Q: What does DFT-PBEsol give for manganese diboride (MnB2) (P6/mmm) (remark: not the ground state)?
A: The second-order elastic constant C12 is 177.9 GPa, the second-order elastic constant C13 is 136.7 GPa, the second-order elastic constant C33 is 421.3 GPa, the second-order elastic constant C44 is 149.7 GPa, the maximum atom-resolved spin moment is 1.671 μB and the ν_VRH is 0.231.
Measurements on MnB2 (P6/mmm) find an ordered moment of 2.6 μB (for Mn, by neutron diffraction).

Task: estimate the DFT-PBEsol result for Pd2CoIn (P4/mmm).
Answer: second-order elastic constant C12 141.0 GPa, second-order elastic constant C13 148.6 GPa, second-order elastic constant C33 225.5 GPa, second-order elastic constant C44 88.29 GPa, maximum atom-resolved spin moment 1.712 μB and ν_VRH 0.344

Q: What does DFT-PBEsol give for iron(II) sulfide (FeS) (P-6m2) (lattice fixed to that of TiS)?
A: The second-order elastic constant C12 is 32.89 GPa, the second-order elastic constant C13 is 20.18 GPa, the second-order elastic constant C33 is 157.1 GPa, the second-order elastic constant C44 is 25.56 GPa, the maximum atom-resolved spin moment is 2.685 μB and the ν_VRH is 0.236.
Experimentally, unstrained FeS (hexagonal) has an ordered moment of 4 μB (for Fe, neutron diffraction).

Task: estimate the DFT-r2SCAN result for TaMnNi2 (P4/mmm).
Answer: second-order elastic constant C12 172.4 GPa, second-order elastic constant C13 146.0 GPa, second-order elastic constant C33 354.4 GPa, second-order elastic constant C44 139.8 GPa, maximum atom-resolved spin moment 2.550 μB and ν_VRH 0.279

Q: What does DFT-PBEsol give for NaCl-type neptunium monophosphide?
A: The second-order elastic constant C12 is 15.97 GPa, the second-order elastic constant C44 is 8.10 GPa, the maximum atom-resolved spin moment is 3.147 μB and the ν_VRH is 0.347.
Measurements on it find an ordered moment of 2.2 μB (for Np).

Q: What does DFT-r2SCAN give for DyCu2Pb (Fm-3m)?
A: The second-order elastic constant C12 is 60.51 GPa, the second-order elastic constant C44 is 29.86 GPa, the maximum atom-resolved spin moment is 4.626 μB, the ν_VRH is 0.360, the longitudinal acoustic velocity (polycrystalline average) is 2.990 km/s and the transverse sound velocity vt of the polycrystalline aggregate is 1.399 km/s.

Q: What does DFT-PBEsol give for titanium nitride (TiN) (P-6m2)?
A: The second-order elastic constant C12 is 162.0 GPa, the second-order elastic constant C13 is 90.85 GPa, the second-order elastic constant C33 is 757.7 GPa, the second-order elastic constant C44 is 116.2 GPa, the maximum atom-resolved spin moment is 0.343 μB and the ν_VRH is 0.245.
Experiment gives TiN (Fm-3m) a Poisson's ratio of 0.19 (polycrystal, 298 K).

Task: estimate the DFT (LDA) result for MnPd2Ni (P4/mmm) (remark: not the ground state).
Answer: second-order elastic constant C12 90.32 GPa, second-order elastic constant C13 164.1 GPa, second-order elastic constant C33 220.2 GPa, second-order elastic constant C44 104.6 GPa, maximum atom-resolved spin moment 3.525 μB and orbital magnetic moment of the most magnetic element 0.022 μB

Q: What does DFT-PBEsol give for τ-MnAl (P4/mmm)?
A: The second-order elastic constant C12 is 49.60 GPa, the second-order elastic constant C13 is 116.8 GPa, the second-order elastic constant C33 is 160.4 GPa, the second-order elastic constant C44 is 134.8 GPa, the maximum atom-resolved spin moment is 2.317 μB and the ν_VRH is 0.247.
Measurements on MnAl (τ, P4/mmm) find an ordered moment of 1.94 μB (for Mn).

Q: What does r²SCAN+rVV10 give for TiCoPtAl (F-43m)?
A: The second-order elastic constant C12 is 157.1 GPa, the second-order elastic constant C44 is 131.4 GPa, the maximum atom-resolved spin moment is 1.683 μB, the ν_VRH is 0.294, the longitudinal acoustic velocity (polycrystalline average) is 5.678 km/s and the transverse sound velocity vt of the polycrystalline aggregate is 3.068 km/s.

Task: estimate the DFT-PBEsol result for UPt4Cd (F-43m) (remark: not the ground state).
Answer: second-order elastic constant C12 155.0 GPa, second-order elastic constant C44 111.6 GPa, ν_VRH 0.303, longitudinal acoustic velocity (polycrystalline average) 4.240 km/s, transverse sound velocity vt of the polycrystalline aggregate 2.256 km/s and Debye temperature from elastic constants 288.5 K

Task: estimate the DFT-PBEsol result for MnNiSn (F-43m).
Answer: second-order elastic constant C12 81.44 GPa, second-order elastic constant C44 43.74 GPa, maximum atom-resolved spin moment 3.257 μB, ν_VRH 0.325, longitudinal acoustic velocity (polycrystalline average) 4.606 km/s and transverse sound velocity vt of the polycrystalline aggregate 2.343 km/s